Computed values

Sn3PbSe2Te2 (I4/mmm) was studied in LDA, where its E_form equals -0.3 eV/atom.
Within PET-OMat-S (machine-learned potential), Bi3Se4 (R-3m) (remark: doubtful: it includes the strain energy of another functional's geometry) is found to have an E_form of -0.3 eV/atom. Measurements on it find a formation enthalpy of -204.5 kJ/mol (powder, 298 K, EMF of concentration cells).
Within PBEsol, Zr3MoC4 (C2/m) is found to have an E_form of -0.7 eV/atom.
Within MACE-MPA-0 (machine-learned potential), Co3Al (Pm-3m) is found to have an E_form of -0.2 eV/atom.